Calculated properties

| Crystal | Space group | System | Theory | Remark | Result | expt. |
|---|---|---|---|---|---|---|
| CSi7 | R3m | (11-20) surface, 9.1 Å film | LDA | - | work function φ 4.99 eV | - |
| ferroelectric LiTaO₃ | No. 161 | - | MACE-MPA-0+D3(BJ) (machine-learned potential) | - | atomic volume 10.6 Å^3/atom | volume 10.57 Å³/atom (293 K, diffraction) |
| CsCl-type CsAu | - | (110) surface, 9.3 Å film | GGA-PBEsol | - | E_vac − E_VBM 3.96 eV | CsAu (Pm-3m): ionisation energy 4 eV (photoemission threshold) |
| diamond cubic Si | No. 227 | (111) surface, 9.4 Å film, hydrogen-capped | GGA-PBEsol | - | electron affinity χ 3.79 eV | - |
| CrNb₃S₆ | No. 182 | neutral Nb monovacancy (V_Nb) (site 1 of 2), 40-atom cell, from the pure elements | GGA-PBEsol | - | formation energy E_f 4.43 eV | - |
| BaAl₂Si₂ | No. 62 | (010) surface, 8.5 Å film | WC | - | electron affinity χ 2.96 eV | - |
| Na₄ZnCdS₄ | No. 23 | (001) surface, 5.4 Å film | HSE06@PBE | - | calculated VBM–CBM gap 3.19 eV | - |
| Ti₄InAlC₂ | No. 187 | neutral antisite Ti on the In sublattice (Ti_In), under -1.5% of biaxial strain in the (0001) plane, 32-atom cell, from the pure elements | GGA-PBEsol | - | formation energy E_f 1.04 eV | - |
| ordered Mg₀.₈Zn₀.₂O | No. 87 | (110) surface, 4.7 Å film | GGA-PBE | - | calculated minimum direct energy gap 2.149 eV | - |
| gamma-GaSe | No. 160 | 2D slab, 1 layer | PBE+D3(BJ) | - | ⟨dNN⟩ 2.462 Å; thickness excluding van der Waals radii 4.811 Å; a-axis length 3.770 Å | - |
| alpha-CuInSe₂ | - | (110) surface, 8.2 Å film | GGA-PBE | - | calculated minimum direct energy gap 0.696 eV | bulk CuInSe2 (chalcopyrite, I-42d): band gap 1.04 eV (single crystal, 300 K, spectroscopic ellipsometry) |
| Nb4C5 | I4/m | - | GGA-PBEsol | - | N(E) within ~0.4 eV of EF 0.405 states/eV per atom | - |
| SrCdF₄ | No. 166 | (11-20) surface, 7.9 Å film | LDA | - | E_vac − E_VBM 7.01 eV | - |
| SnGeBi4Se8 | - | sheet | r²SCAN | doubtful | E_vac − E_VBM 5.84 eV | - |
| HfSiS | No. 129 | neutral Si monovacancy (V_Si), under -1% of biaxial strain in the (001) plane, 24-atom cell, from the pure elements | GGA-PBE | doubtful: it includes the strain energy of another functional's geometry | formation energy E_f 1.87 eV | - |
| Li₂SnN₂ | No. 164 | (10-11) surface, 10.1 Å film | PW91 | - | surface formation energy 0.82 J m⁻² | - |
| Ti₃GaAl₂ | No. 10 | (001) surface, 6.9 Å film | GGA-PBE | - | ⟨dNN⟩ 2.771 Å; z_max − z_min of the slab's atomic positions 4.847 Å; minimum nearest-neighbour distance 2.742 Å | - |
| HfZrN2 | P-3m1 | neutral N interstitial, 32-atom cell | GGA-PBEsol | - | maximum atomic displacement in the host lattice 0.656 Å | - |
| Li₂TaNbO₆ | No. 146 | - | r²SCAN | - | compression modulus 125 GPa | - |
| TaAsO | No. 14 | (010) surface, 5.6 Å film | r²SCAN | - | calculated VBM–CBM gap 0.30 eV | - |
| rock-salt ScN | - | neutral interstitial C (Cᵢ), 32-atom cell, Sc-rich | LDA | doubtful: it includes the strain energy of another functional's geometry | formation energy E_f 4.91 eV | - |
| α-quartz SiO₂ | No. 152 | N substitutional on O (N_O), 1 in 18 | GGA-PBE | - | ΔE_sub 5.20 eV | - |
| GaAlNP | No. 156 | neutral Al monovacancy (V_Al) (next to 3 N), 36-atom cell | GGA-PBE | doubtful: the moment doesn't fit the electron count, so bands are partly filled on this k-mesh | total magnetization of the cell 0.750 μ_B; maximum local spin moment 0.151 μ_B | - |
| Cu₂ScGaO₄ | No. 164 | neutral Ga monovacancy (V_Ga), 32-atom cell | GGA-PBE | - | average outward breathing displacement of the defect's nearest neighbours 0.191 Å; maximum atomic displacement in the host lattice 0.213 Å | - |